formula	symmetry	method	result	experiment
Rb3PaS4	Cmmm, orthorhombic	r2SCAN+rVV10 shifted to the HSE06 gap	refractive index at 589 nm (along a) 2.03; refractive index at 589 nm (along b) 2.27; refractive index at 589 nm (along c) 2.22	-
manganese tribromide (MnBr3)	P-1, triclinic	r2SCAN+U+rVV10 shifted to the HSE06 gap	refractive index at 589 nm (at 28° from a) 2.66; refractive index at 589 nm (at 34° from c) 2.42; refractive index at 589 nm (at 54° from b) 1.94	-
NdCdCr2O8	I-4m2, tetragonal	r2SCAN+U shifted to the HSE06 gap	refractive index at 589 nm (across c) 1.50; refractive index at 589 nm (along c) 2.74	-
beta-magnesium molybdate	-	r2SCAN shifted to the HSE06 gap	refractive index at 589 nm (at 36° from c) 1.96; refractive index at 589 nm (along b) 1.98; refractive index at 589 nm (at 53° from a) 2.00	refractive index 1.84 (powder, at 589 nm, greatest principal value, grain immersion in white light)
NaTaS6	Cc, monoclinic	r2SCAN shifted to the HSE06 gap	refractive index at 589 nm (at 18° from a) 2.62; refractive index at 589 nm (along b) 2.66; refractive index at 589 nm (at 26° from c) 2.80	-
C12H12BF2N3O	P-1	r2SCAN+rVV10 shifted to the HSE06 gap	refractive index at 589 nm (at 11° from c) 1.52; refractive index at 589 nm (nearly perpendicular to the ac plane) 1.92; refractive index at 589 nm (at 29° from a) 2.22	-
Cd3MnBr8	R-3m, rhombohedral	r2SCAN+U+rVV10 shifted to the HSE06 gap	refractive index at 589 nm (across c) 2.05; refractive index at 589 nm (along c) 2.00	-
ordered Mg0.5Hg0.5SnAs2	I-4, tetragonal	r2SCAN+rVV10 shifted to the HSE06 gap	refractive index at 589 nm (across c) 4.62; refractive index at 589 nm (along c) 4.32	-
ordered Cd0.5Zn0.5O	Pmn21, orthorhombic	r2SCAN shifted to the HSE06 gap	refractive index at 589 nm (along a) 2.22; refractive index at 589 nm (along b) 2.26; refractive index at 589 nm (along c) 2.21	-
Fr2AgBr5	I4mm	r2SCAN+rVV10 shifted to the HSE06 gap	refractive index at 589 nm (across c) 1.33; refractive index at 589 nm (along c) 1.21	-
Li2CuNbS4	Pmn21, orthorhombic	r2SCAN shifted to the HSE06 gap	refractive index at 589 nm (along a) 3.19; refractive index at 589 nm (along b) 2.66; refractive index at 589 nm (along c) 3.17	-
Sr2PaScSb4	P2/m, monoclinic	r2SCAN shifted to the HSE06 gap+SOC	refractive index at 589 nm (at 4° from a) 3.19; refractive index at 589 nm (along b) 3.50; refractive index at 589 nm (nearly perpendicular to the ab plane) 3.15	-
C19H13N	C2/c, monoclinic	r2SCAN+rVV10 shifted to the HSE06 gap	refractive index at 589 nm (at 20° from c) 1.69; refractive index at 589 nm (along b) 2.26; refractive index at 589 nm (at 33° from a) 2.42	-
CuFeSe2	P-42m	r2SCAN shifted to the HSE06 gap	refractive index at 589 nm (across c) 4.78; refractive index at 589 nm (along c) 5.18	-
C4H14Cl2NO8Sm	P21, monoclinic	r2SCAN+rVV10 shifted to the HSE06 gap	refractive index at 589 nm (along b) 1.60; refractive index at 589 nm (at 12° from a) 1.61; refractive index at 589 nm (at 10° from c) 1.65	-
CsNaGeF6	Pbcm, orthorhombic	r2SCAN shifted to the HSE06 gap	refractive index at 589 nm (along a) 1.42; refractive index at 589 nm (along b) 1.42; refractive index at 589 nm (along c) 1.43	-